Simulation summary

With DFT-LDA, we obtain for TiPd2 (I4/mmm, tetragonal) (ε = +3% along [100], all other strain components zero) a softest optical mode frequency at q = 0 (negative if unstable) of 133.0 1/cm.
With HSE, we obtain for MgCd2S2Te (P3m1, trigonal) (under biaxial strain of +3% in the (0001) plane) a theoretical direct band gap of 1.175 eV, a strain energy per atom of 13.36 meV per atom and an average in-plane stress (tensile positive) of 2.501 GPa.
Calculations on 1T-PdSe2 (at a pressure of 10 GPa) with GGA-PBEsol yield a cell parameter a of 3.664 Å, a lattice parameter c of 4.481 Å, a D_calc of 8.426 g/cc, an average nearest-neighbor distance ⟨dNN⟩ of 2.475 Å, a shortest Pd–X distance (X in the first shell) of 2.475 Å and a longest center-to-vertex distance in the Pd coordination polyhedron of 2.475 Å. When PdSe2 (distorted pyrite-type orthorhombic, Pbca) at ambient pressure is measured, the density is 6.77 g/cm³.
Calculations on Y2InCu3O6 (C2/m) with HSE yield a theoretical Eg of 3.25 eV.
With DD-r2SCANH, we obtain for Sc2PbTiO6 (R3, rhombohedral) a theoretical Eg of 4.24 eV.
Calculations on chalcopyrite ZnSiP2 (I-42d, tetragonal) (under uniaxial strain of -3% in the [110] direction) with GGA-PBEsol (remark: doubtful) yield a static dielectric constant ε0 of 12.5. Measurements on unstrained ZnSiP2 (I-42d) find a static permittivity of 11.2.
Calculations on ordered In0.6Al0.4As (Imm2, orthorhombic) with PET-MAD-S 1.6+D3(BJ) (machine-learned potential) yield a Voigt–Reuss–Hill shear modulus of 30.46 GPa, an E_VRH of 78.69 GPa, a Poisson's ratio (Voigt–Reuss–Hill average) of 0.292, a hardness (Vickers, empirical estimate) of 4.600 GPa, a longitudinal acoustic velocity (polycrystalline average) of 4.551 km s⁻¹ and a polycrystalline transverse sound velocity of 2.468 km s⁻¹.
Calculations on InGeTe2 (R-3m, rhombohedral) with GGA-PBEsol yield a cell parameter a of 4.267 Å, a lattice parameter c of 20.85 Å, a D_calc of 6.708 g/cc, an average nearest-neighbor distance ⟨dNN⟩ of 2.988 Å, a shortest Te–X distance (X in the first shell) of 2.961 Å and a longest center-to-vertex distance in the Te coordination polyhedron of 3.070 Å.
Calculations on CrHfAs2 (P-3m1, trigonal) (under biaxial strain of -2% in the (0001) plane) with HSEsol yield a net magnetic moment μ of 0.00 μ_B/atom.
Calculations on InGa4N2As3 (R3m, rhombohedral) with PET-OMAD-S (machine-learned potential) yield a softest optical mode frequency at q = 0 (negative if unstable) of 25.26 1/cm.
Calculations on PbGe2F6 (C2/m) with GGA-PBEsol yield a softest optical mode frequency at q = 0 (negative if unstable) of -29.49 1/cm, an average ε∞ of 3.202 and a direction-averaged n(0) of 1.790.
With r²SCAN, we obtain for Sr2AlTaO6 (R-3) a cell volume per atom of 11.8 Å³ per atom.
Calculations on Rb4HClBr2 (P2/m, monoclinic) with GGA-PBEsol yield an E_f of -1.46 eV/atom.
Calculations on ordered Al0.5Ga0.5Co (Fm-3m, cubic) with r²SCAN yield a softest optical mode frequency at q = 0 (negative if unstable) of 242.2 1/cm.
With PET-OMat-S (machine-learned potential), we obtain for GaAl3P3Sb (Cm, monoclinic) (under uniaxial strain of -3% in the [010] direction) a strain energy per atom of 6.642 meV per atom and a uniaxial stress σ (positive in tension) of -2.982 GPa.
With DD-r2SCANH, we obtain for Cd3ZnSeTe3 (R3m, rhombohedral) a theoretical Eg of 1.55 eV.
Calculations on KGa2F7 (Cmmm) with PET-MAD-S 1.6 (machine-learned potential) yield a softest optical mode frequency at q = 0 (negative if unstable) of 98.14 1/cm.
Calculations on NbVN2 (Pmm2) (3 + 3 superlattice) with r²SCAN yield a density of states within about 0.4 eV of the Fermi energy of 0.161 states/eV per atom.
Calculations on Na4InI5 (Immm, orthorhombic) with HSE yield a theoretical Eg of 3.02 eV.
Calculations on theta-Al2O3 (C2/m, monoclinic) with GGA-PBEsol yield a theoretical Eg of 4.54 eV. In experiments on it, the band gap is 7.4 eV (θ).
Calculations on SrPtSb (P-6m2, hexagonal) with HSE yield a density of states within about 0.2 eV of the Fermi energy of 0.460 states/eV per atom and a ⟨vF⟩ of 6.258 10⁵ m/s.
With MACE-MPA-0 (machine-learned potential), we obtain for CaBi2SnO6 (R3) a cell volume per atom of 15.3 Å³ per atom.
With HSE, we obtain for ordered BeS0.5Se0.5 (P-4m2, tetragonal) (at a pressure of 4 GPa) a theoretical direct band gap of 3.527 eV.
Calculations on LaAlO3 (P2_1/m, monoclinic) with PET-OMAD-S (machine-learned potential) (remark: doubtful: it relaxed to a cell whose proportions differ from the given one's by over 8%) yield a cell volume per atom of 14.7 Å³ per atom. In the lab, LaAlO3 (Pm-3m) shows a volume of 11.08 Å³/atom (diffraction).
With DFT-LDA, we obtain for Sr2Cr3As2O2 (I-4m2, tetragonal) a density of states within about 0.2 eV of the Fermi energy of 0.544 states/eV per atom, a spin polarisation near the Fermi level of 40.12 % and a maximum local spin moment of 3.077 μB. As measured, Sr2Cr3As2O2 (I4/mmm) has an ordered moment of 3.1 μB (for Cr, 4 K, neutron powder diffraction).
With HSE, we obtain for ZrTiAg2Si4 (P4mm, tetragonal) a density of states within about 0.2 eV of the Fermi energy of 0.349 states/eV per atom.
Calculations on Al4TeSe2S (Pm) with MS2 (remark: doubtful: it includes the strain energy of another functional's geometry) yield an E_f of -0.76 eV/atom.
Calculations on AgCd2InS4 (I-42m, tetragonal) with r2SCAN+D3(BJ) yield a cell volume per atom of 24.6 Å³ per atom.
With r²SCAN, we obtain for RbScTe2 (P-3m1, trigonal) a cell volume per atom of 34.7 Å³ per atom.
Calculations on Nb2CP2 (C2/m) with DFT-LDA yield a theoretical Eg of 0.00 eV.
With WC, we obtain for Cs2SeI4 (I4/mmm) (-2.4% biaxial strain in the (001) plane) a cell volume per atom of 48.4 Å³ per atom.
With MACE-MPA-0 (machine-learned potential), we obtain for LiFeF6 (P312, trigonal) a Voigt–Reuss–Hill shear modulus of 9.81 GPa, an E_VRH of 26.80 GPa, an elastic modulus C11 of 44.75 GPa, an elastic modulus C12 of 23.10 GPa, an elastic modulus C13 of 26.18 GPa and an elastic modulus C33 of 65.13 GPa.